Simulation summary

PET-OMAD-S (machine-learned potential) gives TiTaCN (space group #123) (remark: without LO-TO splitting) a top zone-centre optical mode of 647 cm^-1. PET-OMAD-S (machine-learned potential) predicts that PbAs2O6 (space group P-31m) (remark: without LO-TO splitting) has a top zone-centre optical mode of 706 cm^-1. In the lab, BaF2 (Fm-3m) shows a highest zone-centre phonon of 240.9 cm⁻¹ (fluorite, single crystal, 300 K, Raman spectroscopy). DFT-LDA predicts that fluorite-type BaF₂ (remark: without LO-TO splitting) has a top zone-centre optical mode of 256 cm^-1. DFT-LDA predicts that rock-salt TaC (space group #225) (under biaxial strain of -0.8% in the (001) plane) (remark: without LO-TO splitting) has a top zone-centre optical mode of 598 cm^-1. DFT (PBE) predicts that YInN₂ (space group #115) (remark: without LO-TO splitting) has a top zone-centre optical mode of 543 cm^-1. Experimentally, unstrained PbTe (Fm-3m) has a highest zone-centre phonon of 31.7 cm⁻¹ (a transverse optical mode, at 300 K). DFT (PBEsol) predicts that rock-salt PbTe (under biaxial strain of +0.5% in the (001) plane) (remark: without LO-TO splitting) has a top zone-centre optical mode of 45 cm^-1. PET-OMAD-S (machine-learned potential) predicts that D022 VAl₃ (remark: without LO-TO splitting) has a top zone-centre optical mode of 380 cm^-1. PET-MAD-S 1.6 (machine-learned potential) predicts that B2 RuGa (space group #221) (under biaxial strain of +2% in the (110) plane) (remark: without LO-TO splitting) has a top zone-centre optical mode of 222 cm^-1.